Calculated properties

## cubic TaAlPb2O6 (space group Fm-3m, no. 225)
SevenNet-0+D3(BJ) (machine-learned potential) results
remark: without LO-TO splitting
top optical phonon: 837 cm⁻¹

## SrCa2NSb (space group P4/mmm)
PET-MAD-S 1.6+D3(BJ) (machine-learned potential) results
elastic constant C44: 40.22 GPa
Poisson's ratio (Hill average): 0.181
longitudinal speed of sound in a polycrystal: 5.440 km/s
transverse speed of sound in a polycrystal: 3.394 km/s
elastic Debye temperature: 385.5 K

## orthorhombic Ga2InZnBa (space group Imm2, no. 44)
LDA results
volume: 22.2 Å³ per atom

## tetragonal Ag4Ti3Zr (space group P4mm, no. 99)
PBEsol results
lowest optical phonon at the zone centre (negative if imaginary): 52.12 cm⁻¹
resistivity from phonons at 300 K (in the basal plane): 17.73 μΩ cm
resistivity from phonons at 300 K (along c): 22.86 μΩ cm
electrons' mean free path at 300 K: 7.800 nm

## rock-salt AgCl, +1.6% uniaxial strain along [111], other dimensions held
PBEsol results
calculated smallest direct gap: 2.983 eV
experiment: unstrained AgCl (Fm-3m): smallest direct gap 5.15 eV

## trigonal Ga2BP3 (space group P3m1, no. 156)
LDA results
mean electron mass: 0.37 electron masses

## Ni5AuSn6 (space group R-3), -1.5% biaxial strain in the (0001) plane
SevenNet-l3i5 (machine-learned potential) results
remark: without LO-TO splitting
top optical phonon: 230 cm⁻¹

## Y2LaSi6 (space group P6/mmm)
HSE06 results
remark: doubtful
density of states within about 0.2 eV of the Fermi level: 0.438 states/eV per atom

## monoclinic Ac2Cs2SeS3 (space group Pm, no. 6), -0.8% uniaxial strain along [100]
PBEsol results
static permittivity: 12.3

## monoclinic Mn4S3Te (space group Cm, no. 8)
r²SCAN results
remark: not the ground state
density: 3.732 g/cm³
mean distance to the nearest neighbour: 2.481 Å
lattice constant a: 15.14 Å
lattice constant b: 4.134 Å
lattice constant c: 7.128 Å
β of the conventional cell: 117.8 °

## trigonal AlGaN2 (space group P3m1, no. 156)
TM results
energy of formation: -0.99 eV per atom

## SiSn (space group Cm), at 3 GPa
r²SCAN results
volume: 25.8 Å³ per atom

## orthorhombic CdAg2GeS2Se2 (space group Fmm2, no. 42)
HLE17 results
mean electron mass: 0.17 electron masses

## rhombohedral Bi2Pt2Pd (space group R-3m, no. 166), +1% biaxial strain in the (0001) plane
OFR2 results
density of states within about 0.2 eV of the Fermi level: 0.430 states/eV per atom
energy relative to the unstrained cell: 2.165 meV/atom
mean in-plane stress, positive in tension: 1.625 GPa

## tetragonal SrCsH2F (space group P4/mmm, no. 123), at 0.5 GPa
PBEsol results
remark: without LO-TO splitting
top optical phonon: 1087 cm⁻¹

## ZrN (space group P-62m)
PET-OMAD-S (machine-learned potential) results
volume: 12.8 Å³ per atom
experiment: ZrN (Fm-3m): volume 11.99 Å³/atom (diffraction)